As measured, TaB2 (P6/mmm) has a Debye temperature of 545 K. Calculations on AlB2-type TaB2 (P6/mmm) with r²SCAN yield a vT of 4.08 km/s and a Debye temperature TD of 642 K.
Measurements on NaF (Fm-3m) find a bulk modulus of 49 GPa (cubic, polycrystal, 293 K). With vdW-DF2, we obtain for rock-salt sodium fluoride a B0 of 50 GPa.
With QSGW, we obtain for scheelite-type barium tungstate (structure from r2SCAN relaxation) a computed minimum direct energy gap of 8.64 eV.
Experimentally, Fe2Ge3 (P-4c2) has a = 5.585, c = 8.94 Å. Calculations on Fe2Ge3 (P-4c2, tetragonal) with vdW-DF2 yield an a-axis lattice constant of 5.737 Å and a c-axis lattice parameter of 9.457 Å.
In the lab, ErAu (Pm-3m) shows a volume of 21.94 Å³/atom (diffraction). With RPBE, we obtain for CsCl-type ErAu a volume per atom of 23.4 Å³/atom.
Calculations on La2ZrS5 (Pnma, orthorhombic) with revPBE yield a computed energy gap of 1.17 eV.
Experimentally, HgIn2Te4 (I-4) has a band gap of 0.86 eV. Calculations on defect chalcopyrite HgIn2Te4 with r2SCAN, corrected for spin-orbit coupling yield a computed minimum direct energy gap of 0.71 eV.
Calculations on tetragonal Nb5Ge3 with HSE06 yield a formation energy from the elements of -0.61 eV atom⁻¹.
When PbBr2 (Pnma) is measured, the formation enthalpy is -66.2 kcal/mol (PbCl2 type, 298 K). Calculations on cotunnite-type lead bromide (at the r2SCAN+rVV10 geometry) with RPA yield a formation energy from the elements of -1.05 eV atom⁻¹.
With LAK, we obtain for TiOCl (titanium(III) oxychloride) (Pmmn, orthorhombic) (remark: in its own antiferromagnetic order) a total magnetic moment per atom of 0.00 μB per atom.
With LAK, we obtain for NASICON-type RbTi2(PO4)3 a computed minimum direct energy gap of 3.19 eV.
As measured, TbN (Fm-3m) has a formation enthalpy of -350 kJ/mol (powder, 298 K, oxide melt solution calorimetry). Calculations on TbN (terbium nitride) (Fm-3m, cubic) with LDA yield a formation energy from the elements of -1.98 eV atom⁻¹.
Experiment gives Ag (Fm-3m) a C44 of 46 GPa (fcc, single crystal). With r²SCAN, we obtain for 3C-silver an elastic stiffness coefficient c33 of 124 GPa, an elastic stiffness coefficient c44 of 44.7 GPa and an elastic stiffness coefficient c66 of 44.7 GPa.
Calculations on Mo3Sb7 (Im-3m) with r²SCAN yield an energy of cohesion of 3.47 eV atom⁻¹.
Experiment gives SnS2 (P-3m1) a smallest direct gap of 2.88 eV (optical measurement). Calculations on 2H-SnS2 (P-3m1) (on the r2SCAN+rVV10 structure) with G0W0@r2SCAN yield a computed minimum direct energy gap of 3.04 eV.
Experimentally, V3Sn (Pm-3n) has a band gap of 0 eV (A15, a metal, no gap). With PBE+D3, we obtain for A15 V3Sn (Pm-3n, cubic) a computed energy gap of 0.00 eV.
Calculations on K3GdF6 (P2_1/c, monoclinic) with r2SCAN+D3 (remark: without LO-TO splitting) yield a highest Γ-point phonon frequency of 464 1/cm.
Experimentally, LaTe (Fm-3m) has a volume of 33.22 Å³/atom (diffraction). With vdW-DF3-opt2, we obtain for rock-salt lanthanum monotelluride (Fm-3m, cubic) a volume per atom of 33.3 Å³/atom.
In the lab, ZnCr2S4 (Fd-3m) shows a bulk modulus of 96 GPa (300 K, synchrotron powder XRD in a diamond anvil cell with helium). With r2SCAN+D4, we obtain for spinel zinc thiochromite (Fd-3m, cubic) a B0 of 99 GPa.
With r²SCAN, we obtain for Ba3Tb2P4S16 (Pbcn, orthorhombic) (remark: 4f levels left out) a computed minimum direct energy gap of 2.74 eV.
Measurements on ZnGeN2 (Pna21) find a volume of 11.40 Å³/atom (diffraction). Calculations on beta-NaFeO2-type zinc germanium nitride with r²SCAN yield a volume per atom of 11.3 Å³/atom.
With r2SCAN+D3, we obtain for EuAuSb (P6_3/mmc, hexagonal) a Eu spin magnetic moment ms of 6.89 Bohr magnetons.
In experiments on ZrSi2 (Cmcm), the formation enthalpy is -151 kJ/mol (C49, 298 K). With MS2, we obtain for ZrSi2 (Cmcm) a formation energy from the elements of -0.56 eV atom⁻¹.
Calculations on InNbO4 (indium niobate) (P2/c, monoclinic) with r2SCAN0 yield an elastic stiffness coefficient c33 of 324 GPa, an elastic stiffness coefficient c44 of 76.9 GPa and an elastic stiffness coefficient c66 of 66.6 GPa.